Computed values

compound	symmetry	system	method	remark	V/N [Å³ per atom]	expt.
PbGeAs2	I-42d	-	LAK	doubtful: it relaxed to a cell whose proportions differ from the given one's by over 8%	29.4	-
CoPtNi2Si5	Imm2	+1.5% biaxial strain in the (001) plane	r²SCAN	-	13.4	-
SiF4	I-43m	-	r2SCAN+D3(BJ)	doubtful: two programs disagree under rVV10	14.8	volume 15.83 Å³/atom (diffraction)
ZnBrI	P63mc	at 4 GPa	LDA	-	24.1	-